* SnZnO2 in Imma: evGW0@r2SCAN calculated bandgap energy 2.66 eV
* MgGeO3 in P21/m, at 3 GPa: DFT (LDA) calculated bandgap energy 3.17 eV [observed: MgGeO3 (Pbca) at ambient pressure: optical gap = 5.68 eV (polycrystal, 295 K, diffuse reflectance)]
* AlAu2BSe4 in I-4: WC calculated bandgap energy 0.22 eV
* Sn2Pb3Se5 in I4/mmm, +1% biaxial strain in the (001) plane: hybrid DFT (HSE06) calculated bandgap energy 0.22 eV
* FeCu12In3 in P4/mmm, +4.5% uniaxial strain along [100]: HSE12s calculated bandgap energy 0.00 eV
* 4H-elemental silver in P63/mmc, +2% uniaxial strain along [11-20]: DFT (LDA) calculated bandgap energy 0.00 eV [observed: unstrained Ag (phase not stated): band gap = 0 eV (a metal, no gap)]
* barium chromate(V) in R-3m, +2.25% biaxial strain in the (10-10) plane, other dimensions held: hybrid DFT (HSE06) calculated bandgap energy 2.15 eV
* Co6TaMg in P4/mmm: PBEsol+SOC calculated bandgap energy 0.00 eV
* Au2NiPd3 in P4/mmm: vdW-DF-cx calculated bandgap energy 0.00 eV
* calcia, +1.2% uniaxial strain along [110]: PBE0 calculated bandgap energy 6.00 eV [observed: unstrained CaO (NaCl type, Fm-3m): band gap = 7.0 eV (approximate value)]
* Cu2LaSrGe12 in I4/mmm: DFT (PBEsol) calculated bandgap energy 0.00 eV
* L12 Pt3Ti, +0.5% uniaxial strain along [001]: TPSS calculated bandgap energy 0.00 eV
* C2ZnN2Te2 in C2/m, at 0.5 GPa: HSE06+D3 calculated bandgap energy 1.35 eV
* Ga2CuAgTe3Se in P1, P1 order with 67% unlike pairs: r2SCAN0 calculated bandgap energy 2.09 eV
* TiRbBr3 in P63/mmc, -0.8% biaxial strain in the (11-20) plane: OFR2 calculated bandgap energy 0.00 eV
* PdZnC4N4 in P42/mcm, at 3 GPa: r2SCAN0 calculated bandgap energy 6.41 eV
* BiCr2Te6 in P-31m: PBEsol+DMFT calculated bandgap energy 0.00 eV
* niobium disulphide, freestanding sheet, +2% uniaxial strain in its plane, at right angles to a shortest lattice vector, other dimensions held: GFN1-xTB (tight binding) calculated bandgap energy 0.00 eV
* BiZrSc in I4/mmm, -3% biaxial strain in the (110) plane: DFT (PBEsol) calculated bandgap energy 0.00 eV
* InCr4Mo in F-43m, on the lattice of MoCr4Al: r2SCAN+rVV10 calculated bandgap energy 0.00 eV
* SrAsH in R3m, -0.75% biaxial strain in the (0001) plane: B1WC calculated bandgap energy 1.37 eV
* HgAg2GeTe4 in Pmn21: DFT (PBEsol) calculated bandgap energy 0.00 eV
* C10H10O2S2 in C2/c, +1.5% biaxial strain in the (010) plane: HSE06+D3 calculated bandgap energy 4.70 eV
* titania in P6222: evGW0@r2SCAN calculated bandgap energy 6.47 eV [observed: TiO2 (anatase, I41/amd): band gap = 3.2 eV]